| compound | symmetry | case | functional | result | measured |
|---|---|---|---|---|---|
| cubic MoNi7 | Fm-3m | biaxial ε∥ = -3%, (001) plane | PBEsol | net magnetic moment 0.16 μB per atom | - |
| monoclinic BaSiP2O8 | C2/m | biaxial ε∥ = -1.6%, (001) plane | HSE06 | theoretical band gap 7.43 eV | - |
| orthorhombic MoP2 | Cmc2_1 | pressurized to 12 GPa | PBEsol | density of states within about 0.2 eV of the Fermi level 0.154 states/eV per atom | - |
| hexagonal UCoGa | P-62m | biaxial ε∥ = +2.4%, (0001) plane | optB88-vdW+SOC | net magnetic moment 0.33 μB per atom | unstrained UCoGa (P-62m): saturation moment per atom = 0.2167 μB (spontaneous magnetization) |
| orthorhombic TiNbCo2Cu | Ama2 | - | PBEsol | bulk modulus 192 GPa | - |
| tetragonal MoRh | P4/mmm | (001) in-plane biaxial strain of -2.4%, no out-of-plane cell relaxation | PET-OMat-S (machine-learned potential) | energy relative to the unstrained cell 33.59 meV/atom; mean in-plane stress, positive in tension -16.21 GPa | - |
| rhombohedral Ti2S3 | R-3 | - | r2SCAN+D3(BJ)-ATM | volume 17.4 Å³ per atom | - |
| zinc-blende Si0.5Ge0.5 | - | uniaxial strain ε = +2% along [001] | PBEsol | mean electron effective mass 0.27 electron masses | - |
| rhombohedral TiGaO3 | R3c | - | r2SCAN | formation energy -2.54 eV per atom | - |
| Sc4AlSeS2 | P2/m | - | r2SCAN | formation energy -1.56 eV per atom | - |
| tetragonal Au8Li | I4/mmm | cell parameters taken from Pt8Li | PBEsol | elastic constant C33 332.4 GPa; elastic constant C44 78.03 GPa; Poisson's ratio (Hill average) 0.415; longitudinal speed of sound in a polycrystal 4.295 km/s; transverse speed of sound in a polycrystal 1.639 km/s; elastic Debye temperature 226.5 K | - |
| monoclinic ZrMoSn2S8 | C2/m | - | r2SCAN | density of states within about 0.4 eV of the Fermi level 0.430 states/eV per atom | - |